First-principles data

CaScHf4Pt4Cu2Sn5Sb [No. 156], temperature: 300
functional: Boltzmann equation in PET-MAD, on a structure that the potential relaxed and DFT didn't
off-diagonal share of the lattice thermal conductivity at room temperature in an MLIP-based BTE calculation: 3.80 %
fraction of the scattering of heat-carrying phonons arising from four-phonon (4ph) processes at room temperature in a Boltzmann transport calculation with a machine learning interatomic potential (MLIP): 6.7 %
MFP below which phonons contribute 50% of κ_lat at room temperature (ML potential, BTE): 28.0 nm
lattice thermal conductivity along the a axis at room temperature from the Boltzmann transport equation with a machine learning interatomic potential: 5.50 W m⁻¹ K⁻¹
BTE-calculated LTC along the b axis at room temperature using a machine-learning force field (MLFF): 5.50 W m⁻¹ K⁻¹
c-axis phonon thermal conductivity κph at room temperature (Boltzmann transport equation, MLFF): 2.07 W m⁻¹ K⁻¹

ordered In0.25Ga0.75N [No. 115], temperature: 300
functional: Boltzmann equation in PET-MAD, on a structure that the potential relaxed and DFT didn't
off-diagonal share of the lattice thermal conductivity at room temperature in an MLIP-based BTE calculation: 0.00 %
fraction of the scattering of heat-carrying phonons arising from four-phonon (4ph) processes at room temperature in a Boltzmann transport calculation with a machine learning interatomic potential (MLIP): 5.0 %
MFP below which phonons contribute 50% of κ_lat at room temperature (ML potential, BTE): 148.2 nm
lattice thermal conductivity along the a axis at room temperature from the Boltzmann transport equation with a machine learning interatomic potential: 103.05 W m⁻¹ K⁻¹
BTE-calculated LTC along the b axis at room temperature using a machine-learning force field (MLFF): 103.05 W m⁻¹ K⁻¹
c-axis phonon thermal conductivity κph at room temperature (Boltzmann transport equation, MLFF): 63.24 W m⁻¹ K⁻¹
lab value: In0.25Ga0.75N (alloy, P63mc): thermal conductivity = 2.8 W/(m K) (film, 608 nm, 295 K, time-domain thermoreflectance)

ZnWN2 [P3m1], temperature: 300
functional: Boltzmann equation in PET-MAD, on a structure that the potential relaxed and DFT didn't
off-diagonal share of the lattice thermal conductivity at room temperature in an MLIP-based BTE calculation: 0.39 %
fraction of the scattering of heat-carrying phonons arising from four-phonon (4ph) processes at room temperature in a Boltzmann transport calculation with a machine learning interatomic potential (MLIP): 6.5 %
MFP below which phonons contribute 50% of κ_lat at room temperature (ML potential, BTE): 49.0 nm
lattice thermal conductivity along the a axis at room temperature from the Boltzmann transport equation with a machine learning interatomic potential: 36.75 W m⁻¹ K⁻¹
BTE-calculated LTC along the b axis at room temperature using a machine-learning force field (MLFF): 36.75 W m⁻¹ K⁻¹
c-axis phonon thermal conductivity κph at room temperature (Boltzmann transport equation, MLFF): 9.99 W m⁻¹ K⁻¹

IrGeP [No. 31], temperature: 300
functional: Boltzmann equation in PET-MAD, on a structure that the potential relaxed and DFT didn't
off-diagonal share of the lattice thermal conductivity at room temperature in an MLIP-based BTE calculation: 0.13 %
fraction of the scattering of heat-carrying phonons arising from four-phonon (4ph) processes at room temperature in a Boltzmann transport calculation with a machine learning interatomic potential (MLIP): 3.7 %
MFP below which phonons contribute 50% of κ_lat at room temperature (ML potential, BTE): 84.0 nm
lattice thermal conductivity along the a axis at room temperature from the Boltzmann transport equation with a machine learning interatomic potential: 20.62 W m⁻¹ K⁻¹
BTE-calculated LTC along the b axis at room temperature using a machine-learning force field (MLFF): 22.50 W m⁻¹ K⁻¹
c-axis phonon thermal conductivity κph at room temperature (Boltzmann transport equation, MLFF): 26.36 W m⁻¹ K⁻¹

La3BiMgSi3O13 [No. 4], temperature: 300
functional: Boltzmann equation in PET-MAD, on a structure that the potential relaxed and DFT didn't
off-diagonal share of the lattice thermal conductivity at room temperature in an MLIP-based BTE calculation: 49.74 %
fraction of the scattering of heat-carrying phonons arising from four-phonon (4ph) processes at room temperature in a Boltzmann transport calculation with a machine learning interatomic potential (MLIP): 9.7 %
MFP below which phonons contribute 50% of κ_lat at room temperature (ML potential, BTE): 8.2 nm
lattice thermal conductivity along the a axis at room temperature from the Boltzmann transport equation with a machine learning interatomic potential: 1.04 W m⁻¹ K⁻¹
BTE-calculated LTC along the b axis at room temperature using a machine-learning force field (MLFF): 1.18 W m⁻¹ K⁻¹
c-axis phonon thermal conductivity κph at room temperature (Boltzmann transport equation, MLFF): 1.12 W m⁻¹ K⁻¹

LuAlSe3 [No. 160], temperature: 300
functional: Boltzmann equation in PET-MAD, on a structure that the potential relaxed and DFT didn't
off-diagonal share of the lattice thermal conductivity at room temperature in an MLIP-based BTE calculation: 0.00 %
fraction of the scattering of heat-carrying phonons arising from four-phonon (4ph) processes at room temperature in a Boltzmann transport calculation with a machine learning interatomic potential (MLIP): 6.0 %
MFP below which phonons contribute 50% of κ_lat at room temperature (ML potential, BTE): 66.2 nm
lattice thermal conductivity along the a axis at room temperature from the Boltzmann transport equation with a machine learning interatomic potential: 14.99 W m⁻¹ K⁻¹
BTE-calculated LTC along the b axis at room temperature using a machine-learning force field (MLFF): 14.99 W m⁻¹ K⁻¹
c-axis phonon thermal conductivity κph at room temperature (Boltzmann transport equation, MLFF): 2.15 W m⁻¹ K⁻¹

KCa2ScO4 [No. 65], temperature: 300, grain: 20
functional: Boltzmann equation in PET-MAD, on a structure that the potential relaxed and DFT didn't
off-diagonal share of the lattice thermal conductivity at room temperature in an MLIP-based BTE calculation: 5.68 %
fraction of the scattering of heat-carrying phonons arising from four-phonon (4ph) processes at room temperature in a Boltzmann transport calculation with a machine learning interatomic potential (MLIP): 6.1 %
MFP below which phonons contribute 50% of κ_lat at room temperature (ML potential, BTE): 18.7 nm
lattice thermal conductivity along the a axis at room temperature from the Boltzmann transport equation with a machine learning interatomic potential: 7.68 W m⁻¹ K⁻¹
BTE-calculated LTC along the b axis at room temperature using a machine-learning force field (MLFF): 7.92 W m⁻¹ K⁻¹
c-axis phonon thermal conductivity κph at room temperature (Boltzmann transport equation, MLFF): 9.83 W m⁻¹ K⁻¹

LiIn2PTeS [No. 44], temperature: 300
functional: Boltzmann equation in PET-MAD, on a structure that the potential relaxed and DFT didn't
off-diagonal share of the lattice thermal conductivity at room temperature in an MLIP-based BTE calculation: 0.45 %
fraction of the scattering of heat-carrying phonons arising from four-phonon (4ph) processes at room temperature in a Boltzmann transport calculation with a machine learning interatomic potential (MLIP): 15.5 %
MFP below which phonons contribute 50% of κ_lat at room temperature (ML potential, BTE): 124.8 nm
lattice thermal conductivity along the a axis at room temperature from the Boltzmann transport equation with a machine learning interatomic potential: 16.48 W m⁻¹ K⁻¹
BTE-calculated LTC along the b axis at room temperature using a machine-learning force field (MLFF): 15.37 W m⁻¹ K⁻¹
c-axis phonon thermal conductivity κph at room temperature (Boltzmann transport equation, MLFF): 5.09 W m⁻¹ K⁻¹